crystal, symmetry, case, functional, result, expt.
AlB2N2P, No. 156, -, LAK, volume 9.7 Å³ per atom, -
Tl3TaSe4 (thallium tantalum selenide), No. 217, same cell size and shape as Tl3TaS4, DFT (PBEsol), calculated smallest direct gap 1.664 eV, -
ScY2AlN4, Cmmm, -, DFT (PBEsol), hole mass (harmonic mean over directions) 0.304 m_e; shear modulus (Hill average) 120.3 GPa; Young's modulus (Hill average) 294.8 GPa; Poisson's ratio (Hill average) 0.226; longitudinal speed of sound in a polycrystal 8.145 km/s, -
CaSr2Bi2, No. 164, -, PET-OMAD-S (machine-learned potential), volume 37.4 Å³ per atom, -
TaSiC2, No. 156, -, MACE-MPA-0 (machine-learned potential), lowest optical phonon at the zone centre (negative if imaginary) 131.2 cm⁻¹, -
InBP2, R3m, -, DFT (PBEsol), elastic Debye temperature 397.4 K, -
CsRbI2, P4/mmm, -, DFT (LDA), elastic Debye temperature 107.5 K; energy of mixing from RbI and CsI in the Fm-3m structure 10.79 meV/atom, -
ZnCu, No. 51, -, DFT (LDA), volume 11.9 Å³ per atom, ZnCu (Pm-3m): volume 12.77 Å³/atom (diffraction)
hcp Cd, P63/mmc, -, DFT (PBE), "density of states within about 0.2 eV of the Fermi level 0.340 states/eV per atom; mean Fermi velocity 11.39 10⁵ m/s; Drude plasma energy (mean over directions) 8.489 eV; Drude plasma energy (in the basal plane) 8.250 eV; Drude plasma energy (along c) 8.949 eV; resistivity times mean free path, ρλ (mean over directions) 9.558 10⁻¹⁶ Ω m²", -
TiP (titanium phosphide), No. 194, -, DFT (PBEsol), volume 15.3 Å³ per atom, -
KCl (potassium chloride), -, -, PBE+D4, volume 31.7 Å³ per atom, "volume 31.08 Å³/atom (298 K, diffraction)"
HgAl2S4, I-4, -, HSE06@PBE, calculated smallest direct gap 3.287 eV, -